Benchmark for Yb7Co4InGe12 (P4/m)

Volume. Calculations give 18.47 Å³/atom with r²SCAN. Experiment gives 18.33 Å³/atom (293 K, diffraction).